DFT results

According to PBE, Sr2ZrRuO6 [I4/m] (+1% axial strain in the [001] direction) has a D(E) averaged from about 0.2 eV below to about 0.2 eV above EF of 0.276 states/eV per atom, a spin polarization around the Fermi energy of -98.99 %, a largest local spin magnetic moment μ_spin of 1.409 μ_B, an E_strain of 1.101 meV/atom and a uniaxial tensile stress (negative in compression) of 2.630 GPa.
At the MACE-MPA-0 (machine-learned potential) level, Pb2AlTaO6 [P4/mmm] (remark: without LO-TO splitting) shows a top zone-centre optical mode of 676 1/cm.
According to SevenNet-0 (machine-learned potential), ordered Ba0.5Sr0.5HfO3 [Fm-3m] has a GH of 98.19 GPa, a modulus of elasticity (Hill average) of 245.9 GPa, a C11 of 322.1 GPa, a C12 of 86.96 GPa, a C44 of 87.03 GPa and a Poisson's ratio (Voigt–Reuss–Hill average) of 0.252.
At the PBE level, In5GaAs6 [Cm] shows a unit-cell parameter a of 7.476 Å, a b of 12.95 Å, a lattice constant c of 7.478 Å, a density of 5.318 g/cm³, a mean NN distance of 2.599 Å and a conventional-cell β of 109.4 deg.
According to PBE, Ag5PdSn2 [Pmm2] has a lowest zone-center optical phonon frequency (negative if imaginary) of 47.37 1/cm.
At the HSE06@PBE level, PbSi2N4 [Cc] shows a theoretical bandgap energy of 1.93 eV.
At the rev-vdW-DF2 level, GeTiO3 [R-3] (under biaxial strain of -3% in the (0001) plane, other dimensions fixed) shows a mean NN distance of 1.902 Å, a d_min(O–first shell) of 1.892 Å and a longest O bond length in the first coordination shell of 2.004 Å.
According to PBE, a two-dimensional crystal of NiSbS3 has an electron affinity (EA) of 4.78 eV.
At the SevenNet-l3i5 (machine-learned potential) level, SrFeCO2 [P4/mmm] ((100)-plane biaxial strain: +2.4%) shows an E_strain of 9.850 meV/atom and an average of the two in-plane principal stresses (tension taken as positive) of 5.417 GPa.
According to r²SCAN+rVV10, SnPtS4 [P-3m1] has a theoretical smallest direct gap of 1.688 eV.
At the PET-OMAD-S (machine-learned potential) level, KLaSn2Se6 [P4/mmm] shows a lowest zone-center optical phonon frequency (negative if imaginary) of -39.26 1/cm.
According to SevenNet-l3i5 (machine-learned potential), PbSn4Se5 [I4/mmm] has an E_f of -0.46 eV per atom.
According to rev-vdW-DF2, CdPTe3 [R-3] (sheared by +5.4% between the [1-100] and [11-20] axes) has a mean NN distance of 2.535 Å, a d_min(Te–first shell) of 2.474 Å and a longest Te bond length in the first coordination shell of 2.499 Å.
At the r2SCAN level, ordered Ta0.5Nb0.5C [P-6m2] (keeping the TaNbN2 lattice) shows a D(E) averaged from about 0.2 eV below to about 0.2 eV above EF of 0.486 states/eV per atom and an average Fermi velocity of 4.636 10⁵ m/s.
At the MS2 level, cubic perovskite BiAlO3 [Pm-3m] (initialized in Pm-3m symmetry) shows a theoretical bandgap energy of 1.70 eV.
At the PBE level, LuTaS4 [P-4m2] shows a lowest zone-center optical phonon frequency (negative if imaginary) of -121.1 1/cm.
At the r2SCAN level, CdGeO3 [R-3c] ((0001)-plane biaxial strain: -2%) shows a theoretical bandgap energy of 2.00 eV.
When Co (cubic close-packed (fcc), nanocrystalline, Fm-3m) is measured, the ordered moment is 1.8 μB (film, 21.6 nm, for Co, 300 K, SQUID magnetometry). According to WC, Co [Fm-3m] has a D(E) averaged from about 0.2 eV below to about 0.2 eV above EF of 1.135 states/eV per atom, an average Fermi velocity of 3.770 10⁵ m/s, a spin polarization around the Fermi energy of -72.91 % and a largest local spin magnetic moment μ_spin of 1.659 μ_B.
At the PBE+D3(BJ) level, Sc2As2Te3 [R-3m] shows an E_f of -0.11 eV per atom.
At the PBE0@PBE level, In2GaAl3N6 [Cm] (under biaxial strain of -3.6% in the (001) plane, other dimensions fixed) shows a theoretical bandgap energy of 3.53 eV.
According to MACE-MPA-0 (machine-learned potential), MnAuNiGe [F-43m] has a cell volume per atom of 15.0 Å³ per atom.
According to PBE+U, Tl2Co2Si2O7 [Ama2] has a largest local spin magnetic moment μ_spin of 2.700 μ_B.
At the PBE level, RbCdGeAs2 [P-1] (-3.6% axial strain in the [100] direction) shows an orientationally averaged effective hole mass (harmonic average) of 0.809 mₑ, an E_strain of 2.873 meV/atom and a uniaxial tensile stress (negative in compression) of -0.860 GPa.
At the PBE level, ZnSiO3 [C2/m] (+1% axial strain in the [010] direction) shows a longest Zn bond length in the first coordination shell of 2.034 Å and an average lateral strain of -0.197 %.
At the PBE level, a two-dimensional crystal of As2Se3 shows an IP of 5.19 eV.
According to PBEsol, hcp Sn [P6_3/mmc] (starting from hexagonal close packing) has a D(E) averaged from about 0.2 eV below to about 0.2 eV above EF of 0.515 states/eV per atom, an average Fermi velocity of 12.36 10⁵ m/s and a relative total energy (P63/mmc phase taken as zero) of -20.86 meV/atom.
According to PBEsol, CsKTe [F-43m] has an E_f of -0.99 eV per atom.
At the HSE06@PBE level, ordered Mg0.5Zn0.5Cl2 [C2/m] ((100)-plane biaxial strain: +0.8%) shows a theoretical bandgap energy of 5.80 eV.
According to r2SCAN, B20 PtAl (at 9 GPa) (remark: doubtful) has a D(E) averaged from about 0.2 eV below to about 0.2 eV above EF of 0.141 states/eV per atom.
According to GFN1-xTB (tight binding), a two-dimensional crystal of ordered MoSe1.75S0.25 (strained +1% along both in-plane axes) has an orientationally averaged effective hole mass (harmonic average) of 1.782 mₑ, an E_strain of 1.907 meV/atom and an avg. in-plane σ2D (tension > 0) of 0.933 N/m.
At the PBE level, ScGaN2 [P3m1] shows a lowest zone-center optical phonon frequency (negative if imaginary) of 144.5 1/cm and an average electronic part of the relative permittivity of 6.616.
As measured, ZnS (cubic, F-43m) has a shear modulus of 33 GPa (293 K, polycrystal average from single-crystal data). As measured, ZnS (phase not stated) has a Young's modulus of 74.5 GPa (FLIR grade). According to Stillinger-Weber (force field), 4H-ZnS (initial space group P63mc, form 2) has a GH of 22.28 GPa, a modulus of elasticity (Hill average) of 61.14 GPa, a C11 of 111.2 GPa, a C12 of 65.25 GPa, a C13 of 63.42 GPa and a C33 of 112.0 GPa.